crystal, symmetry, system, method, remark, calculated smallest direct gap [eV], measured
monoclinic BiSbS3, "Cm, No. 8", "atomically thin sheet, 1-layer slab", PBE+D3, -, 1.416, -
trigonal MgCd2SeTe2, "P3m1, No. 156", "(11-20) face, slab thickness = 6.8 Å", HSE06@PBE, -, 2.449, -
alpha-SnSe, -, "atomically thin sheet, layer count 2", HSE06@PBE, -, 1.475, "bulk SnSe (orthorhombic layered Pmcn, Pnma): smallest direct gap 1.05 eV (300 K, polarised white-light reflection/transmission)"
Janus PtSSe, P3m1, "sheet, 1 layer", DFT-PBE, -, 1.660, -
rhombohedral ZnSiP2, "R3m, No. 160", "(11-20) face, slab thickness = 3.8 Å", DFT-PBE, -, 1.568, "bulk ZnSiP2 (I-42d): smallest direct gap 3.03 eV (80 K, thermoreflection)"
SiC, P-6m2, "sheet, 3 layers", DFT (LDA), -, 1.986, "bulk SiC (cubic, F-43m): smallest direct gap 6.0 eV (300 K)"
tetragonal Na5SrCaP3, "I-4m2, No. 119", "(100) face, slab thickness = 9.9 Å", HSE06@PBE, "doubtful: the step to a band edge, which was taken from another method's bands, may not hold here", 0.870, -
cubic BN, "F-43m, No. 216", "(110) face, slab thickness = 12.8 Å", HSE06@PBE, -, 4.610, "BN (hexagonal (h-BN), P63/mmc): smallest direct gap 6.45 eV (film, doped, 300 K, photocurrent excitation spectroscopy)"